DFT results

PBE+D3(BJ) run on monoclinic InSb3Se2Te4 (space group Pm) finished: average In-site bond length (6 nearest neighbors) = 2.931 Å
rev-vdW-DF2 run on trigonal VPtS2Se2 (space group P-3m1) finished: calculated band gap = 0.00 eV
PBE run on tetragonal AgCuAl4 (space group P4/mmm) finished: density ρ = 4.312 g/cc, average nearest-neighbor distance = 2.540 Å, lattice constant a = 4.112 Å, lattice constant c = 6.363 Å, average Ag-site bond length (10 nearest neighbors) = 2.792 Å
PET-MAD-S 1.6 (machine-learned potential) run on InGaS2 (space group I222) (remark: without LO-TO splitting) finished: ω_max(Γ) = 360 cm⁻¹
PW91 run on A15 Mo3Si (space group Pm-3n) (remark: doubtful) finished: DOS at the Fermi level = 0.519 states/eV per atom
PBEsol run on NbMnCoAl (space group F-43m), -1.5% biaxial strain in the (001) plane finished: lowest zone-center optical phonon frequency (negative if imaginary) = 222.6 cm⁻¹
LDA run on NbW2S6, sheet, +1.2% uniaxial strain along a shortest lattice vector finished: work function φ = 6.02 eV
PBE+D3(BJ) run on nevskite (BiSe), +0.8% biaxial strain parallel to (0001) finished: volume per atom = 29.2 Å³ per atom; vs measured: unstrained BiSe (Fm-3m): volume 26.87 Å³/atom (diffraction)
PBE run on trigonal IrCo2Si6 (space group P-3m1), P = 5 GPa finished: volume per atom = 13.4 Å³ per atom
rev-vdW-DF2 run on trigonal Ga3ScB2N6 (space group P3m1) finished: density of states N(E) averaged over approximately E_F ± 0.4 eV = 0.253 states/eV per atom
MACE-MPA-0 (machine-learned potential) run on orthorhombic TiMo (space group Cmmm), uniaxially strained by +3% along [001], zero transverse strain finished: lowest zone-center optical phonon frequency (negative if imaginary) = 158.8 cm⁻¹
MACE-MPA-0 (machine-learned potential) run on orthorhombic Sb3Al3P5As (space group Pmm2) finished: lowest zone-center optical phonon frequency (negative if imaginary) = 26.03 cm⁻¹
PBE run on monoclinic ScGaAl2N4 (space group Cm), uniaxially strained by -4.5% along [010] finished: hole effective mass (harmonic mean over directions) = 1.101 mₑ, strain-induced change in total energy = 20.08 meV/atom, tension-positive uniaxial stress = -12.31 GPa
PBE run on HfWSiC (space group Pmmm) (remark: without LO-TO splitting) finished: ω_max(Γ) = 480 cm⁻¹
MACE-MPA-0 (machine-learned potential) run on monoclinic Na2H8AsPO10 (space group Pm) finished: volume per atom = 10.8 Å³ per atom
PBE run on TiVO4, sheet, -0.8% biaxial strain in its plane finished: density of states N(E) averaged over approximately E_F ± 0.2 eV = 0.558 states/eV per atom, near-E_F spin polarization = 99.89 %, maximum local spin moment = 0.911 Bohr magnetons
PET-OMat-S (machine-learned potential) run on Rh2Au2CSe (space group P4mm) (remark: doubtful: it includes the strain energy of another functional's geometry) finished: E_f = 0.66 eV atom⁻¹
HSE06 run on orthorhombic Ca2Cr2O5 (space group Pbam) (remark: not the ground state) finished: maximum local spin moment = 2.332 Bohr magnetons
PET-OMat-S (machine-learned potential) run on hexagonal KBa2PCl2 (space group P-6m2) finished: volume per atom = 35.6 Å³ per atom
MACE-MPA-0 (machine-learned potential) run on CaRuO3 (space group Imma) finished: incompressibility = 164 GPa
r2SCAN run on cubic ordered NaBr0.75Cl0.25 (space group Pm-3m), +1% biaxial strain parallel to (001) finished: electron effective mass = 0.35 mₑ
r2SCAN run on cubic KTaO3, uniaxially strained by -1.5% along [111] finished: volume per atom = 12.6 Å³ per atom; vs measured: unstrained KTaO3 (Pm-3m): volume 12.69 Å³/atom (298 K, diffraction)
PBEsol run on rhombohedral NiFe (space group R-3m) (remark: doubtful: it includes the strain energy of another functional's geometry) finished: E_f = 0.02 eV atom⁻¹
PBE run on hexagonal KAs4O6I (space group P6/mmm), +1.5% equibiaxial strain in (0001), other strain components zero finished: electron effective mass = 0.37 mₑ